r2SCAN predicts that CaAuH₃ [R3m] has an atomic volume of 13 A^3/atom.
SCAN gives HfAuMg₂ [F-43m] an atomic volume of 19 A^3/atom.
HISS predicts that Ti₅Ga [Cmmm] (+3% uniaxial strain parallel to [001]) has an atomic volume of 17 A^3/atom.
MS-B86bl gives scheelite scandium orthovanadate an atomic volume of 11 A^3/atom. In experiments on ScVO4 (I41/amd), the volume is 11.72 Å³/atom (diffraction).
HSE06 predicts that PbCdSn₂Te₄ [P2/m] has an atomic volume of 32 A^3/atom.
PET-OMAD-S (machine-learned potential) predicts that Y3Ru2Au [P4/mmm] (+3% uniaxial strain along [100]) has an atomic volume of 20 A^3/atom.
SG4 gives Nb₆TiPt [Pm-3] an atomic volume of 17 A^3/atom.
MACE-MPA-0 (machine-learned potential) gives NaCaLaBr₆ [P3] an atomic volume of 29 A^3/atom.
PBEsol predicts that Zr₂Ti₂PbP [I4mm] has an atomic volume of 18 A^3/atom.
r2SCAN gives AuAg [R-3m] an atomic volume of 17 A^3/atom.
PET-MAD-S 1.6 (machine-learned potential) predicts that InGaBSb₃ [Cc] has an atomic volume of 26 A^3/atom.
PBEsol gives Ba₂IrZnN [P4/mmm] an atomic volume of 24 A^3/atom.
PET-OMat-S (machine-learned potential) gives VMoN2 [Amm2] an atomic volume of 9 A^3/atom.
HSE06 predicts that Au5Sn [R32] (-0.75% uniaxial strain along [0001]) has an atomic volume of 18 A^3/atom. Experiment gives unstrained Au5Sn (R32) a volume of 17.88 Å³/atom (diffraction).
r2SCAN gives ordered In₀.₈Al₀.₂Sb₀.₆P₀.₄ [Cm] ((001)-plane biaxial strain: +1%) an atomic volume of 30 A^3/atom.
PET-OMat-S (machine-learned potential) predicts that BaTl₂Te₄ [Cccm] has an atomic volume of 40 A^3/atom.